crystal & symmetry & system & method & remark & result & measured \\
\hline
MoAl & Fd$\bar{3}$m, no. 227 & (110) face, film thickness 6.5 Å & r2SCAN+D3(BJ)-ATM & - & work function 4.53 eV & - \\
CaFe$_4$Al$_8$ & I4/mmm, no. 139 & - & PBEsol & doubtful: it relaxed to a cell whose proportions differ from the given one's by over 8% & density of states within about 0.4 eV of the Fermi level 0.616 states/eV per atom; spin polarisation near the Fermi level -24.75 %; largest spin moment on one atom 1.433 μB & ordered moment = 0.714 μB (for Fe, 4 K, neutron powder diffraction) \\
Ti$_2$Au$_2$C & R$\bar{3}$m, no. 166 & (11$\bar{2}$0) face, film thickness 10.6 Å & PBEsol & - & surface energy 2.05 J/m² & - \\
GaAl$_5$P$_6$ & P$\bar{4}$m2, no. 115 & Zn$_{Al}$ defect (site 3 of 3), on 1 of 20 sublattice sites & r2SCAN & - & lattice constant a 3.861 Å; lattice constant c 16.50 Å; mean distance from the doped site to its 4 nearest neighbours 2.373 Å; change in volume per atom -0.122 % & - \\
CaZrCu$_2$ & P4/mmm, no. 123 & - & PBEsol & - & density of states within about 0.4 eV of the Fermi level 0.798 states/eV per atom & - \\
tetragonal URu2Si2 & I4/mmm, No. 139 & - & HISS & not the ground state & density of states within about 0.2 eV of the Fermi level 0.304 states/eV per atom; spin polarisation near the Fermi level 3.02 %; largest spin moment on one atom 1.980 μB & ordered moment = 0.03 μB (for U, low temperature ordered moment) \\
Heusler NbNi$_2$Ga & - & (110) face, film thickness 6.3 Å & LDA & - & work function 4.62 eV & - \\
Al & R-3m & (11-20) surface, 11.4 Å film & SCAN+rVV10 & doubtful: it includes the strain energy of another functional's geometry & surface energy 1.19 J/m² & Al (fcc, Fm-3m): mean surface energy = 1.169 J/m² (polycrystal, ultrasonic measurement) \\